DFT results

Compound	Symmetry	Case	experiment	Method	Remark	Result
MgZnSe2	P3m1	(11-20) surface, 6.1 Å film	-	HSE06@PBE	-	conduction band minimum below the vacuum level 3.15 eV
cubic GaNb₆Ge	Pm3̄, No. 200	-	-	DFT (LDA)	-	ΔE_f -0.28 eV atom⁻¹
tetragonal CrMo₂	I4/mmm, No. 139	(110) facet, film thickness 6.5 Å	-	DFT-PBE	doubtful	average nearest-neighbor distance 2.550 Å; slab thickness d between the centres of the outermost atoms 4.263 Å; minimum distance between any two atoms 2.499 Å
orthorhombic SnSi₃	Fmm2, No. 42	-	-	DFT-PBE	-	V/N 25.2 Å^3/atom
γ-indium(II) selenide	-	freestanding sheet, 1L	bulk InSe (rhombohedral, R3m): smallest direct gap = 1.35 eV	DFT-HSE06	-	computed minimum direct band gap 2.489 eV
hexagonal chromium mononitride	P6̄m2, No. 187	(112̄0) facet, film thickness 6.6 Å	-	DFT-PBE	doubtful	average DOS within approximately ±0.2 eV of the Fermi level 0.926 states/eV per atom
TaWGe2Si2	Amm2	(010) surface, 9.3 Å film	-	DFT-r2SCAN	-	average DOS within approximately ±0.2 eV of the Fermi level 0.515 states/eV per atom
monoclinic Hg₆SeTe₅	Cm, No. 8	(010) facet, film thickness 13.7 Å	-	DFT-PBEsol	-	surface energy per unit area 0.19 J m-2
monoclinic WSSe	Cm, No. 8	freestanding sheet, 3 layers thick	-	r²SCAN+D3(BJ)	doubtful: the result may have an error that comes from the set-up or the analysis	electron effective mass 0.42 mₑ
trigonal cadmium germanium nitride	P3m1, No. 156	(112̄0) facet, film thickness 6.6 Å	-	PET-OMat-S (machine-learned potential)	-	surface energy per unit area 0.55 J m-2
CuPt-ordered AlGaAs₂	-	(112̄0) facet, film thickness 10.0 Å	-	PW91	-	VBM depth below vacuum 5.06 eV
orthorhombic GaInP₂	Pmn2₁, No. 31	(100) facet, film thickness 8.0 Å	-	PBEsol+D3(BJ)	doubtful: it includes the strain energy of another functional's geometry	surface energy per unit area 1.01 J m-2
SrSiN2	P21/c	-	volume = 13.81 Å³/atom (diffraction)	DFT-PBEsol	-	V/N 13.6 Å^3/atom
monoclinic Al₂Ga	C2/c, No. 15	(001) facet, film thickness 4.6 Å	-	DFT-PBEsol	-	average nearest-neighbor distance 2.848 Å; slab thickness d between the centres of the outermost atoms 2.488 Å; minimum distance between any two atoms 2.832 Å
HfTiN2	P-3m1	C substituting for N, 12.5% C	-	DFT-PBEsol	-	average DOS within approximately ±0.4 eV of the Fermi level 0.349 states/eV per atom
tetragonal Ni₂HfSi₂	I4/mmm, No. 139	(100) facet, film thickness 7.4 Å	-	WC	-	WF 4.52 eV
cubic tricobalt tetraoxide	Fd3̄m, No. 227	neutral nitrogen in an interstitial position, supercell of 28 atoms	-	DFT-PBE	doubtful: the moment doesn't fit the electron count, so bands are partly filled on this k-mesh	net spin magnetization integrated over the cell 0.855 μ_B; maximum local spin moment 2.339 μ_B
orthorhombic ZnCdO₂	Pmn2₁, No. 31	(100) facet, film thickness 6.8 Å	-	HSE06@PBE	-	conduction band minimum below the vacuum level 4.83 eV
orthorhombic FeVB₂	Amm2, No. 38	(010) facet, film thickness 4.5 Å	-	SevenNet-0 (machine-learned potential)	-	surface energy per unit area 3.20 J m-2
NbCo2	Fd-3m	-	-	DFT-PBE	-	average DOS within approximately ±0.4 eV of the Fermi level 1.498 states/eV per atom
β-tin-type indium(III) antimonide	I4̄m2, No. 119	(100) facet, film thickness 11.9 Å	-	DFT-PBE	doubtful	Fermi-level density of states 0.442 states/eV per atom
GeSe	-	Cu substituting for Ge in a sheet, 1 in 16	-	MACE-MPA-0 (machine-learned potential)	doubtful: it relaxed to a cell whose proportions differ from the given one's by over 8%	substitution energy 0.07 eV
cubic carbon	Fd3̄m, No. 227	(110) facet, 12.6 Å layer with hydrogen surface passivation	-	PBE0@PBE	-	conduction band minimum below the vacuum level 0.52 eV
ZrSi5N8	I-4	neutral Si vacancy (site 2 of 2), 28-atom cell	-	DFT-PBEsol	doubtful: the cell, or its vacuum, may be too small for this result	computed widest DOS gap near the Fermi level E_F 2.279 eV; computed E_LUMO − E_HOMO 0.000 eV
orthorhombic Ir₃Li	Imm2, No. 44	-	volume = 13.57 Å³/atom (diffraction)	PET-OMat-S (machine-learned potential)	-	V/N 13.9 Å^3/atom
rocksalt lead(II) selenide	-	(110) facet, film thickness 11.0 Å	-	PET-MAD-S 1.6 (machine-learned potential)	-	surface energy per unit area 0.48 J m-2
tetragonal copper(II) oxide	P4₂/mmc, No. 131	(101) facet, film thickness 12.6 Å	-	SevenNet-0 (machine-learned potential)	-	surface energy per unit area 0.60 J m-2
trigonal In₂CS	P3m1, No. 156	(112̄0) facet, film thickness 7.6 Å	-	rSCAN	doubtful: it includes the strain energy of another functional's geometry	surface energy per unit area 0.85 J m-2
orthorhombic Si₃Ge	Imm2, No. 44	-	-	DFT-PBE	-	lattice constant a 3.904 Å; cell parameter along the b axis 12.89 Å; c-axis length 6.756 Å; density 3.064 g/cm3; average nearest-neighbor distance 2.378 Å; shortest distance between non-H atoms 2.361 Å
In3GaP2As2	Pm	neutral As vacancy (next to 1 Ga and 3 In), 32-atom cell	-	DFT-PBEsol	doubtful	net spin magnetization integrated over the cell 0.320 μ_B; maximum local spin moment 0.035 μ_B
orthorhombic tantalum(V) oxide	Cmmm, No. 65	(010) facet, film thickness 19.5 Å	-	DFT-PBEsol	-	VBM depth below vacuum 5.65 eV
monoclinic In₄BrCl₃	Cm, No. 8	-	-	DFT-PBE	-	electron effective mass 0.29 mₑ